According to rev-vdW-DF2, zircon-type O4PSc (remark: without LO-TO splitting) has a maximum zone-center phonon frequency (no LO-TO splitting) of 1046 cm^-1.

At the r2SCAN level, C54 TiSi2 in Fddd shows an E_coh of 5.20 eV atom⁻¹.

According to r2SCAN, Reuss's bound at 300 K, body-centered cubic Na has a compression modulus of 7 GPa. In experiments on it, the bulk modulus is 6.8 GPa (bcc, 298 K).

At the r2SCAN+D3 level, orthorhombic I2O6Pd in Pbca, #61 shows a calculated VBM–CBM gap of 1.4 eV.

At the HSE06+D3 level, CdI2-type Br2Co (remark: D3 may have made this false) shows a static ε_r of 6.

At the vdW-DF-cx level, B1 ClLi (remark: without LO-TO splitting) shows a maximum zone-center phonon frequency (no LO-TO splitting) of 216 cm^-1. As measured, ClLi (Fm-3m) has a highest zone-centre phonon of 201 cm⁻¹ (film, far-infrared transmission).

According to HSE06+D3, phenakite-type BeF4Li2 has an a-axis lattice constant of 13.169 Å and a c of 8.827 Å. In the lab, it shows a = 13.19, c = 8.87 Å (H1_3 type).

According to HSEsol, spinel Fe2MnO4 has an average volume per atom of 11 A^3/atom. In experiments on Fe2MnO4 (Fd-3m), the volume is 10.96 Å³/atom (diffraction).

According to PBE, 3C-CSi (remark: without LO-TO splitting) has a maximum zone-center phonon frequency (no LO-TO splitting) of 775 cm^-1. As measured, CSi (F-43m) has a highest zone-centre phonon of 797.5 cm⁻¹ (3C (zinc blende), 292 K, FTIR reflectance).

According to PBE0, double perovskite InNbO6Sr2 in P21/c, #14 has a ΔE_f of -2.7 eV atom⁻¹.

According to optB86b-vdW, γ-N4Si3 in Fd-3m, #227 has a ΔE_f of -1.1 eV atom⁻¹. As measured, it has a formation enthalpy of -776 kJ/mol, or -1.149 eV/atom (powder, oxide melt drop solution calorimetry).

At the PBE+D3 level, BiCuOSe in P4/nmm shows a C33 of 100 GPa, a C44 of 35.6 GPa and a C66 of 45.8 GPa.